{"formula": "trigonal HfSSe", "sg": "P3m1, No. 156", "case": "+4.5% shear strain between [0001] and [1-100]", "xc": "PBE+D3(BJ)", "remark": "without LO-TO splitting", "highest phonon wavenumber at q = 0 (without LO–TO splitting) [cm⁻¹]": 304}
{"formula": "CaCu5-type LaCo5", "case": "+2% biaxial strain in the (0001) plane", "xc": "DFT (PBEsol)", "electronic density of states near the Fermi level (within about 0.2 eV) [states/eV per atom]": 1.611, "spin polarization ratio near the Fermi energy [%]": -81.23, "maximum site-projected spin moment [μB]": 1.588, "E_strained − E_unstrained [meV/atom]": 6.330, "average in-plane normal stress (+ tensile, − compressive) [GPa]": 3.090, "experiment": "unstrained LaCo5 (P6/mmm): ordered moment 1.6 μB (for Co, 293 K, time-of-flight neutron powder diffraction)"}
{"formula": "tetragonal GaAl3N4", "sg": "P-4m2, No. 115", "case": "-3.6% biaxial strain in the (110) plane", "xc": "PBEsol+D3(BJ)", "E_strained − E_unstrained [meV/atom]": 25.98, "average in-plane normal stress (+ tensile, − compressive) [GPa]": -11.23}
{"formula": "orthorhombic Hf2TaNbC4", "sg": "Imma, No. 74", "case": "Imma order with 46% unlike pairs", "xc": "DFT (PBE)", "formation energy from the elements [eV per atom]": -0.9}
{"formula": "CrMoC", "sg": "P3m1", "xc": "MS2", "remark": "doubtful: it includes the strain energy of another functional's geometry", "formation energy from the elements [eV per atom]": 0.1}
{"formula": "SrZnF4", "sg": "Cmc21", "xc": "DFT (r2SCAN)", "CBM effective mass [mₑ]": 0.54}
{"formula": "trigonal InGa3Al2As6", "sg": "P3m1, No. 156", "xc": "DFT (r2SCAN)", "unit cell dimension a [Å]": 4.061, "unit cell dimension c [Å]": 19.91, "mass per unit volume [g/cc]": 4.830, "nearest-neighbor distance averaged over all atoms [Å]": 2.464}
{"formula": "MnP-type FeP", "case": "+3% biaxial strain in the (010) plane, other dimensions held", "xc": "vdW-DF-C09", "remark": "doubtful", "electronic density of states near the Fermi level (within about 0.2 eV) [states/eV per atom]": 0.209}
{"formula": "monoclinic Ga3PAs2", "sg": "Cm, No. 8", "case": "Cm order", "xc": "DFT (PBEsol)", "formation energy from the elements [eV per atom]": -0.3}
{"formula": "orthorhombic GaAlAsSb", "sg": "Pmm2, No. 25", "xc": "rev-vdW-DF2", "θD^el [K]": 297.3}
{"formula": "zincblende InBi", "case": "+1% biaxial strain in the (110) plane", "xc": "DFT (PBE)", "remark": "doubtful", "electronic density of states near the Fermi level (within about 0.2 eV) [states/eV per atom]": 0.084}
{"formula": "rhombohedral YLuO3", "sg": "R32, No. 155", "xc": "DFT (PBEsol)", "ε(0)": 15}